PBE gives InGa2AlSb2As2 (Cm) (at 2 GPa) a volume of 27.3 Å³ per atom.
PBEsol gives YNb intermetallic (R-3m, #166) a volume of 22.3 Å³ per atom.
PBEsol predicts that Ti2IrNiSi2 (Pmn21) has a density of states within about 0.4 eV of the Fermi level of 0.641 states/eV per atom.
PBE+D3 predicts that ordered InTe0.5Se0.5 (Cm, #8) (remark: doubtful: it includes the strain energy of another functional's geometry) has an energy relative to the Cm order with 48% unlike pairs of 5.458 meV/atom.
PET-OMAD-S+D3(BJ) (machine-learned potential) gives ordered In0.5Ga0.5Se (P-6m2, #187) a volume of 25.1 Å³ per atom.
PBEsol gives SrZrZn4Sb4 (P2/m) a density of states within about 0.2 eV of the Fermi level of 0.450 states/eV per atom.
PET-OMat-S (machine-learned potential) gives ordered ZnSe0.5S0.5 (P3m1, #156) (-2% [11-20] uniaxial strain) a volume of 21.7 Å³ per atom.
PBE gives Ti3NbO8 (titanium niobium oxide) (P2/m, #10) ((100)-plane biaxial strain: -3%) (remark: doubtful) a density of states within about 0.4 eV of the Fermi level of 0.277 states/eV per atom.
SevenNet-0 (machine-learned potential) predicts that AlIn2GaO6 (R3) has a formation energy of -1.96 eV per atom.
PET-OMAD-S (machine-learned potential) gives WMo2Si6 (tungsten molybdenum silicide) (C222, #21) (-4.5% [010] uniaxial strain) a volume of 12.9 Å³ per atom.
Measurements on Sn (Fd-3m) find a volume of 34.19 Å³/atom (diffraction). r2SCAN gives gray tin (Sn) a volume of 35.4 Å³ per atom.
PBE gives NaCuO (sodium copper oxide) (P4/mmm, #123) a bulk modulus of 58 GPa.
PET-OMat-S (machine-learned potential) predicts that SnSi2 (tin silicide) (Cm, #8) (+1.2% [100] uniaxial strain) has an energy relative to the unstrained cell of 1.068 meV/atom and a uniaxial stress, positive in tension of 1.162 GPa.
PBE+U gives Ba2CaCr2O7 (Cmcm) a largest spin moment on one atom of 2.090 μB.
PBEsol gives ordered Cd0.5Zn0.5S0.5Se0.5 (Pmm2, #25) (biaxially strained by +2.25% in the (100) plane, cell otherwise fixed) a mean distance to the nearest neighbour of 2.456 Å, a shortest distance from Cd to its first shell of neighbours of 2.567 Å and a longest distance from Cd to its first shell of neighbours of 2.645 Å.
PBE+D3(BJ) predicts that ordered W0.5Mo0.5Se2 (P-6m2, #187) ((0001)-plane biaxial strain: +0.8%) (remark: doubtful) has a static dielectric constant of 14.1.
PBE gives HgPb2 intermetallic (I4/mcm, #140) (lattice fixed to that of RhPb2) a density of states within about 0.2 eV of the Fermi level of 0.388 states/eV per atom.
AM05 predicts that Ga3As2Sb (I-4m2, #119) has a volume of 24.7 Å³ per atom.
GFN1-xTB (tight binding) predicts that InGa2As3 (indium gallium arsenide) (Cmc21, #36) has a volume of 24.3 Å³ per atom.
PW91 predicts that Al4Ga3N5As2 (R3m) has a density of states within about 0.4 eV of the Fermi level of 0.160 states/eV per atom.
PBEsol gives TaP (tantalum phosphide) (P-6m2, #187) (lattice fixed to that of MoP) a lowest optical phonon at the zone centre (negative if imaginary) of 420.7 cm⁻¹.
LDA gives Sr3Mo2O9 (strontium molybdenum oxide) (R-3c, #167) (under an applied pressure of 1.5 GPa) a lattice constant a of 9.527 Å, a lattice constant c of 13.12 Å, a density of 5.784 g/cm³, a mean distance to the nearest neighbour of 2.026 Å, a shortest distance from Mo to its first shell of neighbours of 1.789 Å and a longest distance from Mo to its first shell of neighbours of 1.789 Å.
PBEsol predicts that Ca2TiSnO6 (calcium titanium tin oxide) (P4/mmm, #123) has a lowest optical phonon at the zone centre (negative if imaginary) of -156.8 cm⁻¹.
PBEsol predicts that Si2GeP4 (P21/m) has a volume of 21.8 Å³ per atom.